Simulation summary

a (001)-oriented orthorhombic PtSi surface (slab thickness = 11.9 Å) was studied in vdW-DF-cx, where its WF equals 4.73 eV. When PtSi (Pnma) is measured, the work function is 4.97 eV.

Within RPBE, a neutral In monovacancy (V_In) in rhombohedral GaInPAs in R3m (pure-element reservoirs, 28-atom supercell) (remark: doubtful: it includes the strain energy of another functional's geometry) is found to have an E_form of 1.68 eV.

a (110)-oriented B2 FeCo surface in Pm-3m (slab thickness = 9.9 Å) was studied in DFT (PBE) (remark: doubtful: it includes the strain energy of another functional's geometry), where its surface energy per unit area equals 2.26 J m-2.

Within r2SCAN meta-GGA, a (10-10)-oriented wurtzite CdSe surface in P63mc (slab thickness = 3.8 Å) (remark: doubtful: it includes the strain energy of another functional's geometry) is found to have a surface energy per unit area of 0.29 J m-2.

Within PBE+D3(BJ), NbSe2 in P63/mmc is found to have an a-axis lattice constant of 3.424 Å, a c of 12.17 Å, a D_calc of 6.742 g/cm3, an avg. NN distance rNN of 2.593 Å and an average interlayer distance d of 6.084 Å. In experiments on it, a = 3.45, c = 12.54 Å (X-ray diffraction) and the density is 6.3 g/cm³ (2H).

Within rev-vdW-DF2, an ultrathin sheet of hexagonal BN in P-6m2 (3-layer-thick film) is found to have an energy of cleavage of 0.40 J m-2.

Within MACE-MPA-0 (machine-learned potential), rhombohedral NbSrO3 in R-3m is found to have a volume of 13.6 Å³/atom. In experiments on NbSrO3 (Pnma), the volume is 13.07 Å³/atom (diffraction).

a (010)-oriented monoclinic SnRu2SeS2 surface in Pc (slab thickness = 6.0 Å) was studied in DFT (PBEsol), where its WF equals 4.55 eV.

Within PET-OMAD-S (machine-learned potential), orthorhombic Mo2WTa2 in Fmmm (remark: without LO-TO splitting) is found to have a maximum zone-center phonon frequency (no LO-TO splitting) of 224 cm^-1.

Within DFT (PBE), Nb substituting for Mo in MoGeSi in I4mm (1 in 9) is found to have a substitutional energy of -0.14 eV.

Within DFT-LDA, a (110)-oriented GaSb surface (slab thickness = 4.3 Å) is found to have an IP of 4.98 eV. In the lab, the (110) surface of GaSb (F-43m) shows an ionisation energy of 4.91 eV ((110) face).

A sheet of Ga2TeSe was studied in DFT-LDA, where its E_form equals -0.38 eV/atom.

Within DFT-LDA, Sn substituting for Ga (site 3 of 4) in Ga2AlN3 in P3m1 (1 in 16) is found to have an a-axis lattice constant of 3.148 Å, a c of 15.37 Å, a mean dopant–neighbour distance over the 4 closest atoms of 2.070 Å and a ΔV_atom/V_atom of 1.996 %.

Within SevenNet-l3i5 (machine-learned potential), a Ga-on-Ti substitution (Ga_Ti) (site 2 of 3) in tetragonal Ti3SrBa2O9 in P4mm (substituted fraction x = 1/6) is found to have a substitutional energy of 5.57 eV.

Within DFT-LDA, rhombohedral V2ZrHfH8 in R-3m (remark: doubtful: it includes the strain energy of another functional's geometry) is found to have an E_form of -0.56 eV/atom.

Within DFT (PBE), a (110)-oriented AlAs surface (slab thickness = 10.1 Å) is found to have a surface energy per unit area of 0.71 J m-2.

a (100)-oriented orthorhombic TiHfCSi surface in Pmn21 (slab thickness = 7.6 Å) was studied in SevenNet-0 (machine-learned potential), where its surface energy per unit area equals 1.95 J m-2.

An ultrathin sheet of InSbTe3 was studied in DFT (PBE) (remark: doubtful: the average over energy may be far from the value at the Fermi level itself, and can even change the other way), where its density of electronic states g(E) within roughly 0.4 eV on either side of the Fermi level equals 0.162 states/eV per atom.

The (110) surface of zinc-blende NbN in F-43m (16.8 Å film) was studied in DFT (PBE), where its density of electronic states g(E) within roughly 0.2 eV on either side of the Fermi level equals 0.469 states/eV per atom.

A neutral O monovacancy (V_O) in LiNbO3-type TaLiO3 (pure-element reservoirs, 40-atom supercell) was studied in DFT (PBEsol), where its E_form equals 6.60 eV.

An ultrathin sheet of monoclinic VAlSe2S2 in Pm (layer count 1) was studied in PBE+D3(BJ) (remark: doubtful), where its WF equals 5.63 eV.

Within DFT (PBEsol), the (010) surface of SnGeO4 in Cmmm (9.8 Å film) is found to have a conduction band minimum below the vacuum level of 6.25 eV.

a (010)-oriented orthorhombic Sn2CuAu surface in Imm2 (slab thickness = 5.2 Å) was studied in r2SCAN meta-GGA, where its WF equals 4.49 eV.

The (100) surface of Hf5C2N3 in R-3m (8.3 Å film) was studied in DFT (PBE), where its avg. NN distance rNN equals 2.139 Å, its height difference between the highest and lowest nuclei in the film equals 7.376 Å and its shortest interatomic distance equals 2.001 Å.

Within DFT (PBE), a (001)-cut slab of LaTe (≈10 Å thick, La → Ce substitution at the outermost La sites) is found to have a WF of 2.82 eV.

Within rev-vdW-DF2, a (11-20)-oriented AlB2-type TaB2 surface (slab thickness = 6.2 Å) is found to have a density of electronic states g(E) within roughly 0.2 eV on either side of the Fermi level of 0.215 states/eV per atom.

A neutral Te monovacancy (v_Te) (site 3 of 3) in trigonal V2SeTe3 in P3m1 (24-atom supercell) was studied in PBE+D3(BJ), where its mean radial displacement of the defect's first coordination shell (positive outward) equals 0.330 Å and its maximum change in position of a host atom equals 1.952 Å.

Sb substituting for Bi in KBi2 in Fd-3m (1 in 16) was studied in DFT-LDA (remark: doubtful: the k-mesh, or the interpolation on it, may be too coarse), where its density of electronic states g(E) within roughly 0.4 eV on either side of the Fermi level equals 0.268 states/eV per atom.

Within r2SCAN+rVV10, monoclinic Mo4S3Te5 in Cm is found to have an a-axis lattice constant of 28.25 Å, a cell parameter along the b axis of 3.397 Å, a c of 5.870 Å and a conventional unit-cell parameter β of 100.4 °.

A neutral H interstitial in Cu3PS4 in Pmn21 (32-atom cell) was studied in r2SCAN meta-GGA (remark: doubtful: the moment doesn't fit the electron count, so bands are partly filled on this k-mesh), where its net magnetic moment of the simulation cell (spin only) equals 0.852 Bohr magnetons and its largest local magnetic moment (spin contribution) equals 0.137 Bohr magnetons.

A neutral Si vacancy in Si2N2O in Cmc21 (30-atom cell) was studied in r2SCAN meta-GGA, where its theoretical largest gap near EF equals 4.021 eV and its theoretical occupied-unoccupied gap equals 0.938 eV.

An Ag-on-Zn substitution (Ag_Zn) in rhombohedral ZnMg4O5 in R-3m (substituted fraction x = 1/4) was studied in r2SCAN meta-GGA, where its net magnetic moment of the simulation cell (spin only) equals 1 Bohr magnetons and its largest local magnetic moment (spin contribution) equals 0.427 Bohr magnetons.